DFT results

Formula & Symmetry & System & experiment & Method & Remark & Result \\
\hline
B2 AgF & - & (001) plane strained biaxially by +2% & unstrained AgF (NaCl structure, Fm-3m): zone-centre TO phonon = 5.1 THz & GGA-PBEsol & without LO-TO splitting & ω$_{max}$(Γ) 149 cm^-1 \\
monoclinic SiGe & #6 & - & - & LDA & - & S-wave velocity of the polycrystalline material 3.848 km s⁻¹; Debye characteristic temperature from elastic data 462.3 K \\
hexagonal ZrCl$_3$ & #193 & uniaxial [1$\bar{1}$00] strain of +0.75% & - & PBE+D3(BJ) & - & calculated band-gap energy 0.00 eV \\
trigonal YScIn$_2$O$_6$ & #164 & - & - & GGA-PBEsol & - & conduction-band effective mass 0.33 m0 \\
YScAlN3 & P3m1 & +1% biaxial strain in the (0001) plane & - & MACE-MPA-0 (machine-learned potential) & - & E(ε) − E(0) 3.004 meV per atom; average in-plane stress (σ$_{xx}$ + σ$_{yy}$)/2 (tensile > 0) 4.098 GPa \\
hexagonal Mn$_2$SSe & #187 & at p = 15 GPa & - & GGA-PBEsol & - & a-axis length 3.199 Å; cell parameter along the c axis 5.695 Å; ρ 7.269 g/cc; average nearest-neighbor distance ⟨d$_{NN}$⟩ 2.293 Å; d$_{min}$(Mn–first shell) 2.251 Å; first-shell Mn bond distance (max.) 2.575 Å \\
orthorhombic Ag$_3$In$_5$ & #38 & - & - & PET-OMat-S (machine-learned potential) & - & lowest zone-center optical phonon frequency (negative if imaginary) 23.07 cm^-1 \\
monoclinic CdMnTe$_2$ & #8 & (001) biaxial strain, ε$_∥$ = +1.5%, ε$_⊥$ = 0 & - & GGA-PBEsol & - & conduction-band effective mass 1.27 m0 \\
tetragonal GeSc$_2$Se$_2$Te$_2$ & #119 & (001) plane strained biaxially by +2% & - & HSE & - & calculated min. direct gap 1.308 eV \\
Na3Ag3NiO4 & P63mc & - & - & r²SCAN & - & magnetic moment per atom 0.00 μB per atom \\
ScInN2 & P-3m1 & - & - & WC & - & harmonic average of the effective mass of holes over crystal directions 0.406 m0 \\
L12 MnNi$_3$ & #221 & uniaxial [111] strain of -2% & unstrained MnNi3 (Pm-3m): volume = 11.60 Å³/atom (diffraction) & MACE-MPA-0 (machine-learned potential) & - & volume per atom 11.3 Å3/atom \\